DFT results

compound, space group, case, functional, remark, result, measured
AgHgO2PS2, "C2, monoclinic", -, GW (G0W0 from r²SCAN), -, calculated electronic band gap 2.93 eV, -
CdNa2STe, "P3m1, trigonal", -, BEEF-vdW, -, Debye temperature from elastic constants 201.4 K, -
Mo5Pt2Rh, "P3m1, trigonal", cell parameters taken from Ru5RhPt2, GGA-PBEsol, -, density of states N(E) averaged over approximately E_F ± 0.2 eV 0.884 states/eV per atom, -
HgZn5S5Se, P3m1, -0.8% uniaxial strain along [0001], HSE, -, energy at which optical absorption first reaches 10 per micrometre 4.081 eV; optical reflectance for 589 nm light 17.90 %; index of refraction n for 589 nm light 2.467; k at 589 nm 0.011; index of refraction n for 193 nm light 2.793; k at 193 nm 1.304, -
AuCu5P, "P4/mmm, tetragonal", -, revTPSS, -, mean atomic volume 12.9 Å³ per atom, -
Ag2AlInSSe3, "P1, triclinic", -, PET-OMAD-S (machine-learned potential), -, mean atomic volume 24.7 Å³ per atom, -
alpha-CO, -, -1.2% [001] uniaxial strain, r²SCAN+D4, doubtful: the cell may not be fully relaxed, elastic strain energy 1.030 meV atom⁻¹; longitudinal stress in uniaxial tension (+) or compression (−) 0.097 GPa, -
Cd2La5Sn, "I4/mcm, tetragonal", under biaxial strain of -3.6% in the (001) plane, HSE, -, density of states N(E) averaged over approximately E_F ± 0.4 eV 1.085 states/eV per atom; elastic strain energy 13.08 meV atom⁻¹; mean biaxial stress (tension positive) -1.006 GPa, -
C2H8CdI2N4O2, P21/c, -, HSE06+D3, -, D_calc 3.052 g/cm^3; avg. NN distance r_NN 1.307 Å; lattice parameter a 9.176 Å; length of lattice vector b 7.615 Å; length of lattice vector c 15.16 Å; lattice parameter β (conventional cell) 92.31 degrees, -
SSeSnZn, "P63mc, hexagonal", -, r²SCAN+rVV10, -, formation energy -0.50 eV atom⁻¹, -
Al8Fe4La, "I4/mmm, tetragonal", without spin polarization, DFT-LDA, -, density of states N(E) averaged over approximately E_F ± 0.4 eV 0.996 states/eV per atom, -
SrCd6Zn4, P-6m2, -, MACE-MPA-0 (machine-learned potential), -, mean atomic volume 21.9 Å³ per atom, -
CoFe4Pt3, "C2/m, monoclinic", -, PET-OMat-S (machine-learned potential), -, formation energy -0.16 eV atom⁻¹, -
Cl6InKZn, "P312, trigonal", -, DD-r²SCANH, -, calculated electronic band gap 7.01 eV, -
La2CoIr3B4C2, P42/mcm, -, r²SCAN, -, D_calc 10.63 g/cm^3; avg. NN distance r_NN 1.941 Å; lattice parameter a 5.419 Å; length of lattice vector c 10.44 Å, -
C18H10I2O2S2, "P21/c, monoclinic", -, r²SCAN+D3(BJ)-ATM, -, mean atomic volume 13.0 Å³ per atom, -
MgZnO2, I-42d, -, HSE, -, calculated electronic band gap 3.72 eV, Mg0.5Zn0.5O (alloy): band gap 4.5 eV (film)
MgO, Pm-3m, at 8 GPa, r²SCAN, -, mean atomic volume 8.6 Å³ per atom, "MgO (Fm-3m) at ambient pressure: volume 9.34 Å³/atom (300 K, diffraction)"
Al3Ir2Nb, "P4/mmm, tetragonal", -, GGA-PBEsol, -, elastic constant C33 272.8 GPa; elastic constant C44 138.2 GPa; Poisson's ratio ν_H in the Hill approximation 0.269; v_L (polycrystal) 5.730 km/s; polycrystalline transverse sound velocity 3.220 km/s; Debye temperature from elastic constants 438.8 K, -
Nb2NiO6, "P42/mnm, tetragonal", -, GGA-PBEsol, -, formation energy -2.27 eV atom⁻¹, -
AgK5O2Pd, "P4/mmm, tetragonal", -1% [001] uniaxial strain, HSE, -, mean atomic volume 29.4 Å³ per atom, -
CaSb2Sc, "I4/mmm, tetragonal", under biaxial strain of +2.4% in the (001) plane, HSE, -, calculated electronic band gap 0.00 eV, -
Al8C2OS7, "Cm, monoclinic", under biaxial strain of -0.75% in the (010) plane, HSE, -, mean atomic volume 18.4 Å³ per atom, -
Al6BN8Y, "P3m1, trigonal", -, rev-vdW-DF2, doubtful: it includes the strain energy of another functional's geometry, formation energy -1.32 eV atom⁻¹, -